DFT results

With hybrid DFT (HSE06), we obtain for triclinic Sm2Zn(SO4)2(TeO3)2 (space group No. 2) (remark: 4f levels left out) a computed direct band gap of 6.00 eV and a computed SOC-corrected band gap of 5.80 eV.
Experiment gives Lu2ZnS4 (olivine type, Pnma) a band gap of 3.7 eV. Calculations on cubic Lu2ZnS4 (space group No. 227) with hybrid DFT (HSE06) yield a computed direct band gap of 1.65 eV and a computed SOC-corrected band gap of 1.59 eV.
Calculations on 2H-MoS2 (space group No. 194) with rev-vdW-DF2 yield a computed direct band gap of 1.70 eV.
With hybrid DFT (HSE06), we obtain for delafossite CuRhO2 a computed direct band gap of 3.01 eV.
With DFT (r2SCAN), we obtain for RhVO4 (space group I41md) a computed direct band gap of 0.38 eV.
Calculations on KBaBiUO7 (space group Ama2) with hybrid DFT (HSE06) yield a computed direct band gap of 2.96 eV, a theoretical density of 7.00 g/cc and a decomposition energy (negative if stable) of 54 meV per atom.
With hybrid DFT (HSE06), we obtain for NH4Al6(C3H6ON5)F20·H2O (space group P1) a computed direct band gap of 5.83 eV.
Calculations on trigonal InNbBr6 (space group No. 149) with r²SCAN+rVV10 yield a computed direct band gap of 0.60 eV.
Calculations on CuAl3As2Te2 (space group P-4m2) with hybrid DFT (HSE06) yield a computed direct band gap of 1.58 eV and a computed SOC-corrected band gap of 1.42 eV.
With hybrid DFT (HSE06), we obtain for monoclinic LiCuF4 (space group No. 14) a computed direct band gap of 3.42 eV.
Experimentally, CdSiO3 (P21/c) has a band gap of 5.1 eV (powder, 10 K, synchrotron UV-VUV luminescence excitation edge). Calculations on parawollastonite-type CdSiO3 with hybrid DFT (HSE06) yield a computed direct band gap of 4.53 eV.
Calculations on orthorhombic SiSeS (space group No. 24) with DFT (r2SCAN) yield a computed direct band gap of 2.95 eV.
Calculations on rhombohedral YAlF6 (space group No. 148) with DFT (r2SCAN) yield a computed direct band gap of 8.47 eV.
Calculations on hexagonal NaBeSb (space group No. 194) with hybrid DFT (HSE06) yield a computed direct band gap of 2.13 eV.
With hybrid DFT (HSE06), we obtain for rhombohedral ClO3F (space group No. 160) a computed direct band gap of 6.94 eV.
In the lab, CdSe (P63mc) shows a band gap of 1.74 eV (300 K). With hybrid DFT (HSE06), we obtain for wurtzite CdSe (space group No. 186) a computed direct band gap of 1.58 eV.
Calculations on Ca3Sc2Ge3O12 garnet with hybrid DFT (HSE06) yield a computed direct band gap of 5.54 eV.
In experiments on Cu2CdGeSe4 (I-42m), the band gap is 1.2 eV (tetragonal stannite, single crystal, 300 K, optical absorption). Calculations on stannite Cu2CdGeSe4 (space group No. 121) with hybrid DFT (HSE06) yield a computed direct band gap of 0.85 eV.
With hybrid DFT (HSE06), we obtain for tetragonal RbTlO2 (space group No. 122) a computed direct band gap of 1.69 eV and a computed SOC-corrected band gap of 1.69 eV.
In experiments on CaWO4 (I41/a), the density is 6.06 g/cm³ (scheelite, 298 K). With r²SCAN0, we obtain for scheelite-type CaWO4 a computed direct band gap of 6.95 eV and a theoretical density of 6.21 g/cc.
Calculations on rhombohedral SrGe3Se4 (space group No. 160) with B3LYP yield a computed direct band gap of 2.25 eV, a computed SOC-corrected band gap of 2.20 eV, a theoretical density of 4.22 g/cc and a decomposition energy (negative if stable) of 29 meV per atom.
Calculations on orthorhombic AgTa3O8 (space group No. 72) with hybrid DFT (HSE06) yield a computed direct band gap of 3.80 eV, a computed SOC-corrected band gap of 3.75 eV, a theoretical density of 9.74 g/cc and a decomposition energy (negative if stable) of 21 meV per atom.
Calculations on tetragonal Ag2BeGeTe4 (space group No. 121) with hybrid DFT (HSE06) yield a computed direct band gap of 0.26 eV, a theoretical density of 5.82 g/cc and a decomposition energy (negative if stable) of 50 meV per atom.
Calculations on monoclinic ZrO(SeO3) (space group No. 11) with hybrid DFT (HSE06) yield a computed direct band gap of 5.39 eV.
Calculations on rhombohedral Ba3LaBi3 (space group No. 161) with hybrid DFT (HSE06) yield a computed direct band gap of 1.02 eV, a theoretical density of 6.83 g/cc and a decomposition energy (negative if stable) of -26 meV per atom.
When CuTeBr (I41/amd) is measured, the optical gap is 1.4 eV (single crystal, 298 K, spectral reflectance). With hybrid DFT (HSE06), we obtain for CuTeBr (space group P4122) a computed direct band gap of 1.73 eV.
With hybrid DFT (HSE06), we obtain for orthorhombic TlTaSe3 (space group No. 62) a computed direct band gap of 0.65 eV.
With hybrid DFT (HSE06), we obtain for monoclinic KSrBiTeO6 (space group No. 4) a computed direct band gap of 3.59 eV.
Experimentally, TiC (cubic, Fm-3m) has a density of 4.9 g/cm³. Calculations on zinc-blende TiC (space group F-43m) with hybrid DFT (HSE06) yield a computed direct band gap of 1.11 eV and a theoretical density of 3.84 g/cc.
With PBE0, we obtain for BiAsO3 (space group R3c) a computed direct band gap of 4.31 eV, a theoretical density of 5.66 g/cc and a decomposition energy (negative if stable) of 110 meV per atom.
Calculations on cubic NiO2 (space group No. 227) with r²SCAN+U+rVV10 yield a computed direct band gap of 1.85 eV.
With hybrid DFT (HSE06), we obtain for monoclinic Cu2HgGeSeS3 (space group No. 8) a computed direct band gap of 0.94 eV.